First-principles data

SrVSi2O7 [Cmcm]
functional: HSE12s
computed widest gap near the Fermi level: 5.215 eV
computed gap between filled and empty levels: 5.215 eV
largest spin moment on one atom: 0.816 μB

orthorhombic Sn2BaO3 [Pnna, No. 52], neutral V_Sn center, periodic cell with 24 atoms
functional: HSE06
remark: doubtful
computed widest gap near the Fermi level: 0.587 eV
net spin moment of the cell: 0.500 μB
largest spin moment on one atom: 0.058 μB

enargite-type Cu3PSe4
functional: vdW-DF
remark: doubtful
computed widest gap near the Fermi level: 0.415 eV
experiment: band gap 1.35 eV (optical band gap)

monoclinic ordered SnSe1.5Te0.5 [Pm, No. 6]
functional: AK13
computed widest gap near the Fermi level: 0.570 eV
computed gap between filled and empty levels: 0.570 eV

Rb2PdSSe [Cmc21], neutral Se-on-S antisite, 30-atom cell
functional: r²SCAN
computed widest gap near the Fermi level: 1.242 eV
computed gap between filled and empty levels: 1.242 eV

CdSe [Fm-3m]
functional: HISS
computed widest gap near the Fermi level: 0.664 eV
computed gap between filled and empty levels: 0.664 eV
experiment: CdSe (phase not stated): band gap 1.74 eV (bulk, direct)

orthorhombic Ge2N2O [Cmc2_1, No. 36]
functional: HSE06
computed widest gap near the Fermi level: 4.451 eV
computed gap between filled and empty levels: 4.451 eV

orthorhombic BiO2 [Pnna, No. 52], As_Bi center (site 1 of 2), substituted fraction x = 1/16
functional: GGA-PBEsol
computed widest gap near the Fermi level: 1.058 eV
computed gap between filled and empty levels: 1.058 eV
experiment: undoped BiO2 (C2/c): optical gap 2.0 eV (at an unstated temperature)

tetragonal TiSrO3, H_O center (6-fold site), substituted fraction x = 1/24
functional: r²SCAN+D3(BJ)
remark: doubtful: the moment doesn't fit the electron count, so bands are partly filled on this k-mesh
computed widest gap near the Fermi level: 2.388 eV
computed gap between filled and empty levels: 0.000 eV
experiment: undoped TiSrO3 (perovskite, I4/mcm): band gap 3.22 eV (single crystal, 8 K, photoluminescence)

orthorhombic Cd8SSe2Te5 [Pmm2, No. 25], I_Te center (site 1 of 3), substituted fraction x = 1/10
functional: HSE06
computed widest gap near the Fermi level: 1.122 eV
computed gap between filled and empty levels: 0.000 eV

monoclinic CuLi5O4 [C2/m, No. 12]
functional: PBEsol+SOC
computed widest gap near the Fermi level: 2.110 eV
computed gap between filled and empty levels: 0.977 eV

monoclinic ZnNaKO2 [C2/c, No. 15], Se_O center, with 12.5% selenium
functional: HSE06
computed widest gap near the Fermi level: 2.921 eV
computed gap between filled and empty levels: 2.921 eV

triclinic V4Ag2O11 [P-1, No. 2]
functional: DD-r²SCANH
computed widest gap near the Fermi level: 2.437 eV
computed gap between filled and empty levels: 2.437 eV
experiment: V4Ag2O11 (C2/m): band gap 2.1 eV (nanostructure, UV-vis absorption)

monoclinic MnCaGe2O7 [C2, No. 5], vanadium substitutional on Ge, substituted fraction x = 1/6
functional: HSEsol
computed widest gap near the Fermi level: 2.489 eV
computed gap between filled and empty levels: 2.489 eV
net spin moment of the cell: 10 μB
largest spin moment on one atom: 3.444 μB

orthorhombic NbNa3S2Se2 [Fmm2, No. 42], P_Se center, substituted fraction x = 1/8
functional: HSE06
computed widest gap near the Fermi level: 1.054 eV
computed gap between filled and empty levels: 0.880 eV
net spin moment of the cell: 1 μB
largest spin moment on one atom: 0.425 μB

tetragonal KBC4N4 [I4_1/a, No. 88]
functional: SOGGA11
computed widest gap near the Fermi level: 6.551 eV
computed gap between filled and empty levels: 6.551 eV

NaRhS2 [R-3m], neutral O interstitial, 28-atom cell
functional: GW (G0W0@HSE06)
computed widest gap near the Fermi level: 2.601 eV
computed gap between filled and empty levels: 2.601 eV

trigonal ZrHf2SiC4 [P3m1, No. 156]
functional: HSE06+SOC
computed widest gap near the Fermi level: 1.764 eV
computed gap between filled and empty levels: 1.764 eV

rhombohedral BiNa2KBr6 [R3, No. 146]
functional: GGA-PBEsol
computed widest gap near the Fermi level: 3.588 eV
computed gap between filled and empty levels: 3.588 eV

orthorhombic Hg2Cd2MgTe5 [F222, No. 22], Se_Te center (next to 4 Hg), substituted fraction x = 1/15
functional: PBE0+SOC
computed widest gap near the Fermi level: 1.313 eV
computed gap between filled and empty levels: 1.313 eV

monoclinic Hf5S6Se2Te2 [Cm, No. 8]
functional: r²SCAN+D3(BJ)
computed widest gap near the Fermi level: 0.303 eV
computed gap between filled and empty levels: 0.303 eV

tialite (TiAl2O5), Ru_Ti center, with 16.7% ruthenium
functional: r²SCAN0
computed widest gap near the Fermi level: 3.440 eV
computed gap between filled and empty levels: 3.440 eV
net spin moment of the cell: 2 μB
largest spin moment on one atom: 1.314 μB

orthorhombic TiNaCsO3 [Cmcm, No. 63]
functional: r²SCAN
computed widest gap near the Fermi level: 3.941 eV
computed gap between filled and empty levels: 3.941 eV

rhombohedral Te4O9 [R-3, No. 148]
functional: DD-RSH-CAM
computed widest gap near the Fermi level: 4.284 eV
computed gap between filled and empty levels: 4.284 eV